r2SCAN+D3(BJ)-ATM run on SiGe5N8 [Cc] finished: calculated E_gap = 3.4 eV
rev-vdW-DF2 run on rhombohedral Hf2InN [R-3m] finished: calculated E_gap = 0.0 eV
DFT-LDA run on rutile GeO2 [P42/mnm], uniaxial strain ∥ [001]: +1.6%, transverse dimensions constant finished: calculated E_gap = 1.0 eV [lab value: unstrained GeO2 (rutile, P42/mnm): band gap 4.68 eV (10 K, optical absorption)]
r²SCAN run on monoclinic Al2AsGaP2 [Cm] finished: calculated E_gap = 1.8 eV
GGA-PBEsol run on Hf2GeC [P4/mmm] finished: calculated E_gap = 0.0 eV
GGA-PBEsol run on rhombohedral Hg2PbTe4Zn [R3m], lattice fixed to that of CdHg2ZnTe4 finished: calculated E_gap = 0.2 eV
DFT-LDA run on orthorhombic InMn3Ti6Tl2 [Cmmm] finished: calculated E_gap = 0.0 eV
LMBJ run on rhombohedral AgN2NaO6 [R-3] finished: calculated E_gap = 3.4 eV
HSE run on CsCl-type CsI [Pm-3m], pressure: 2 GPa finished: calculated E_gap = 5.0 eV [lab value: CsI (Pm-3m) at ambient pressure: band gap 6.2 eV]
HSE run on monoclinic Mg2O3Zn [C2/m] finished: calculated E_gap = 5.0 eV
HSE run on tetragonal ordered Zr0.5Ti0.5AgCuIn [P-4m2] finished: calculated E_gap = 0.0 eV
LDA+U run on tetragonal zircon BiO4V finished: calculated E_gap = 2.8 eV
GGA-PBEsol run on monoclinic ordered AgScS1.5Se0.5 [C2], biaxially strained by +2% in the (001) plane finished: calculated E_gap = 1.6 eV
HSE12s run on Ba5In [P4/mmm] finished: calculated E_gap = 0.0 eV
WC run on hexagonal CsNaTe [P-6m2] finished: calculated E_gap = 1.6 eV
DFT-LDA run on rhombohedral La2O6SnSr [R-3] finished: calculated E_gap = 3.6 eV
r2SCAN+SOC run on orthorhombic Pd2VZn [Cmmm] finished: calculated E_gap = 0.0 eV
rVV10 run on monoclinic S2Se4V2W [Cm] finished: calculated E_gap = 0.0 eV
r²SCAN run on monoclinic CuLaMgP2 [Cm] finished: calculated E_gap = 0.7 eV
HSE run on tetragonal ordered In0.25Ga0.5Al0.25Sb [I-4] finished: calculated E_gap = 1.0 eV
GGA-PBEsol run on tetragonal Ni2Si2Zr [I4/mmm], biaxially strained by -0.75% in the (110) plane finished: calculated E_gap = 0.0 eV
GGA-PBEsol run on tetragonal ordered K0.5Li0.5InSe2 [I-4] finished: calculated E_gap = 1.4 eV
GGA-PBEsol run on trigonal S2Si [P3221], pressure: 3 GPa finished: calculated E_gap = 2.0 eV
HSE run on monoclinic ordered Cs0.5K1.5AuSb [Pm] finished: calculated E_gap = 1.4 eV